DFT results

Ba2FeO4 [I4/mmm] was studied in DFT (PBEsol), where its minimum eigenvalue of the electron-phonon resistivity tensor ρe-ph at 300 K equals 71.43 micro-ohm cm, its mean spin polarization of the phonon-limited electrical conductivity equals -2 %, its unsigned mean current spin polarisation with phonon scattering alone equals 2 % and its maximum spin polarization of the phonon-limited current over all directions equals 92 %. Ni3Pt7 [C2/m] was studied in DFT (PBEsol), where its mean spin polarization of the phonon-limited electrical conductivity equals 27 %, its maximum spin polarization of the phonon-limited current over all directions equals 34 %, its unsigned mean current spin polarisation with phonon scattering alone equals 27 % and its minimum eigenvalue of the electron-phonon resistivity tensor ρe-ph at 300 K equals 10.65 micro-ohm cm. zinc cyanamide [R-3m] was studied in r2SCAN meta-GGA (remark: without LO-TO splitting), where its maximum zone-center phonon frequency (no LO-TO splitting) equals 2071 1/cm. Within r2SCANh, Lu2Sc2Te3Se2S2 [P-1] is found to have an average volume per atom of 26.8 Å^3/atom. Within r2SCAN with independent particles and HSE06's gap, at long wavelengths, Ga2Ti6O13 [C2/m] is found to have a Δn(ω→0) in the IPA of 0.058 and a long-wavelength refractive index (IPA) of 2.32. Cu2CdGeSe2S2 [C2] (temperature: 300) was studied in Boltzmann equation in the hybrid HSE06, where its direction-averaged lattice thermal conductivity κ_lat at 300 K from the HSE06 phonon BTE equals 3.92 W/(m·K), its lowest principal lattice thermal conductivity (LTC) at 300 K from an HSE06 phonon BTE calculation equals 3.67 W/(m·K), its lattice thermal conductivity anisotropy ratio κ_max/κ_min at 300 K (BTE, HSE06) equals 1.11, its average phonon linewidth-to-frequency ratio at 300 K from the Boltzmann transport equation with HSE06 equals 3.26 % and its relative weight of the Wigner coherence term in κ_lat at 300 K (BTE with the HSE06 hybrid functional) equals 2.48 %. Experimentally, TiSnO3 (R-3) has a band gap of 1.82 eV (powder, diffuse reflectance). ilmenite-type TiSnO3 [R-3] was studied in r2SCAN meta-GGA, where its computed band gap equals 1.50 eV. L12 LuAl3 [Pm-3m] was studied in r2SCAN meta-GGA, where its E_f equals -0.44 eV per atom. CuCd2InSe4 [I-42m] was studied in r2SCAN+rVV10, where its average volume per atom equals 26.2 Å^3/atom. HgSi2O5 [P21/c] was studied in r2SCAN0 (remark: without LO-TO splitting), where its maximum zone-center phonon frequency (no LO-TO splitting) equals 1198 1/cm. TiNb4O5 [P4/mmm] was studied in DFT (PBEsol), where its logarithmic average phonon frequency ω_log equals 27.5 meV, its intrinsic London penetration depth equals 61 nm, its intrinsic coherence length ξ0 equals 876 nm and its electron–phonon coupling constant times mean square phonon energy equals 434 meV². The (201) surface plane of β-bismuth monoiodide was studied in r2SCAN+rVV10, where its surface formation energy equals 0.18 J/m2.